DFT results

Within DFT (PBEsol), SrCaCu2O4 (space group P4/mmm, #123) (-3% equibiaxial strain in (110)) is found to have a lattice constant a of 3.830 Å, a lattice constant c of 6.389 Å, a density of 5.656 g/cm³, a mean distance to the nearest neighbour of 2.060 Å, a shortest distance from Sr to its first shell of neighbours of 2.550 Å and a longest distance from Sr to its first shell of neighbours of 2.550 Å.
ScInGa2O6 (space group Cm, #8) (+1% equibiaxial strain in (001)) was studied in DFT (PBE), where its lattice constant a equals 13.03 Å, its lattice constant b equals 3.269 Å, its lattice constant c equals 6.101 Å, its density equals 5.202 g/cm³, its mean distance to the nearest neighbour equals 1.957 Å and its shortest distance from O to its first shell of neighbours equals 1.908 Å.
TaSiC2 (space group P3m1, #156) was studied in DFT (PBEsol), where its lattice constant a equals 3.195 Å, its lattice constant c equals 5.516 Å, its density equals 7.935 g/cm³, its mean distance to the nearest neighbour equals 1.956 Å, its shortest distance from Ta to its first shell of neighbours equals 2.046 Å and its longest distance from Ta to its first shell of neighbours equals 2.161 Å.
CuIn (space group R-3m) was studied in DFT (PBE), where its lattice constant a equals 3.192 Å, its lattice constant c equals 12.64 Å, its density equals 7.965 g/cm³, its mean distance to the nearest neighbour equals 2.799 Å, its shortest distance from In to its first shell of neighbours equals 2.799 Å and its longest distance from In to its first shell of neighbours equals 2.799 Å.
Within DFT (PBEsol), La2FeAlO6 (space group R-3, #148) (-0.5% equibiaxial strain in (0001)) is found to have a lattice constant a of 5.336 Å, a lattice constant c of 13.04 Å, a density of 7.071 g/cm³, a mean distance to the nearest neighbour of 2.003 Å, a shortest distance from La to its first shell of neighbours of 2.468 Å and a longest distance from La to its first shell of neighbours of 2.468 Å.
B3N2P (space group Imm2) (+0.8% uniaxial strain along [100]) was studied in DFT (r2SCAN), where its lattice constant a equals 2.810 Å, its lattice constant b equals 8.420 Å, its lattice constant c equals 3.942 Å, its density equals 3.255 g/cm³, its mean distance to the nearest neighbour equals 1.642 Å and its shortest distance from N to its first shell of neighbours equals 1.593 Å.
Measurements on unstrained Ti2Ga (B8_2 (Ni2In type), P63/mmc) find a = 4.514 Å. Ti2Ga (space group P63/mmc) (-1% uniaxial strain along [11-20]) was studied in DFT (PBE), where its lattice constant a equals 4.534 Å, its lattice constant c equals 5.477 Å, its density equals 5.678 g/cm³, its mean distance to the nearest neighbour equals 2.649 Å, its shortest distance from Ti to its first shell of neighbours equals 2.605 Å and its longest distance from Ti to its first shell of neighbours equals 2.969 Å.
Experimentally, unstrained LiBeP (anti-PbFCl type, P4/nmm) has a density of 1.98 g/cm³. Experimentally, unstrained LiBeP (P4/nmm) has a = 3.617, c = 6.032 Å. LiBeP (space group P4/nmm, #129) (+1% equibiaxial strain in (001)) was studied in DFT (PBE), where its lattice constant a equals 3.641 Å, its lattice constant c equals 5.969 Å, its density equals 1.969 g/cm³, its mean distance to the nearest neighbour equals 2.349 Å, its shortest distance from P to its first shell of neighbours equals 2.237 Å and its longest distance from P to its first shell of neighbours equals 2.237 Å.
In experiments on unstrained ScPO4 (I41/amd), a = 6.573, c = 5.792 Å (powder X-ray diffraction). In experiments on unstrained ScPO4 (tetragonal, I41/amd), the density is 3.7 g/cm³. zircon-type scandium phosphate (-0.75% uniaxial strain parallel to [110]) was studied in DFT (PBEsol), where its lattice constant a equals 6.575 Å, its lattice constant c equals 5.793 Å, its density equals 3.712 g/cm³, its mean distance to the nearest neighbour equals 1.645 Å, its shortest distance from O to its first shell of neighbours equals 1.545 Å and its longest distance from O to its first shell of neighbours equals 1.545 Å.
CuSnO2 (space group P4mm, #99) (-3.6% equibiaxial strain in (001)) was studied in PBE+D3(BJ), where its lattice constant a equals 3.692 Å, its mean distance to the nearest neighbour equals 1.981 Å, its shortest distance from O to its first shell of neighbours equals 1.898 Å and its longest distance from O to its first shell of neighbours equals 1.898 Å.
Within DFT (r2SCAN), Si5Ge3 (space group P-43m, #215) (at 2 GPa) is found to have a lattice constant a of 5.479 Å, a density of 3.617 g/cm³ and a mean distance to the nearest neighbour of 2.361 Å.
When unstrained NiSe2 (Pa-3) is measured, a = 5.96 Å (powder). When unstrained NiSe2 (penroseite, Pa-3) is measured, the density is 6.7 g/cm³ (from X-ray cell). NiSe2 (space group Pa-3) (-3% biaxial strain in the (111) plane) was studied in DFT (PBEsol), where its lattice constant a equals 5.776 Å, its density equals 7.485 g/cm³, its mean distance to the nearest neighbour equals 2.370 Å, its shortest distance from Se to its first shell of neighbours equals 2.348 Å, its longest distance from Se to its first shell of neighbours equals 2.627 Å and its strain normal to the (111) plane equals 2.906 %.